First-principles data

1. orthorhombic Ta2NbAl9 (space group No. 69), uniaxially strained by -0.8% along [001]: PET-OMat-S (machine-learned potential) energy relative to the unstrained structure 0.909 meV/atom, uniaxial stress (+ tensile, − compressive) -2.230 GPa
2. orthorhombic ZrHfSiGe (space group No. 25): DFT-PBEsol density 8.573 g/cm3, ⟨dNN⟩ 2.716 angstrom, unit cell dimension a 3.904 angstrom, b-axis lattice constant 7.548 angstrom, unit cell dimension c 4.870 angstrom, average Hf-site bond length (12 nearest neighbors) 2.969 angstrom
3. tetragonal Ta2VC3 (space group No. 139): DFT (LDA) electronic DOS in a window of about ±0.2 eV centered on the Fermi energy 0.390 states/eV per atom
4. NaLi2CuTiSe4 (space group P-42m), -1% biaxial strain in the (001) plane: DFT (LDA) theoretical band-gap energy 1.48 eV
5. monoclinic NbTi3O8 (space group No. 12), ε_biax = -2.4% in the (100) plane: DFT-PBEsol energy relative to the unstrained structure 11.55 meV/atom, average in-plane normal stress (+ tensile, − compressive) -6.976 GPa
6. hexagonal La2O3 (space group No. 164): PBE+D3(BJ) average volume per atom 16.2 Å^3/atom [experiment: La2O3 (Ia-3): volume 18.62 Å³/atom (diffraction)]
7. 1T-HfSe2, ε_biax = +0.8% in the (0001) plane: GW (G0W0@PBE) theoretical band-gap energy 0.99 eV [experiment: unstrained HfSe2 (P-3m1): band gap 1.1 eV]
8. trigonal Cu2AlGaO4 (space group No. 164), ε_biax = -2% in the (0001) plane: WC (remark: doubtful) mh* (harmonic average over directions) 3.497 m_e